{"compound": "tetragonal Ba2Cd4GeSi3Sr2", "space_group": "#107", "method": "GAM", "density of states within about 0.4 eV of the Fermi level [states/eV per atom]": 0.224}
{"compound": "orthorhombic Ba2Br5", "space_group": "#72", "system": "biaxially strained by -2.25% in the (001) plane", "method": "DFT-HSE06", "density of states within about 0.4 eV of the Fermi level [states/eV per atom]": 0.181, "energy relative to the unstrained cell [meV/atom]": 5.678, "mean in-plane stress, positive in tension [GPa]": -1.285}
{"compound": "triclinic S8SnTiWZr", "space_group": "#2", "method": "DFT-r2SCAN", "density of states within about 0.4 eV of the Fermi level [states/eV per atom]": 0.332, "highest zone-centre vibration of the computed cell [cm⁻¹]": 361.1}
{"compound": "monoclinic Au4Cr", "space_group": "#12", "system": "biaxially strained by +4.5% in the (001) plane", "lab value": "unstrained Au4Cr (Au4X structure, I4/m): ordered moment 3.2 μB (for Cr, literature magnetic measurement)", "method": "DFT-PBEsol", "density of states within about 0.4 eV of the Fermi level [states/eV per atom]": 0.507, "highest zone-centre vibration of the computed cell [cm⁻¹]": 195.4, "largest spin moment on one atom [μB]": 3.587, "energy relative to the unstrained cell [meV/atom]": 32.13, "mean in-plane stress, positive in tension [GPa]": 6.040}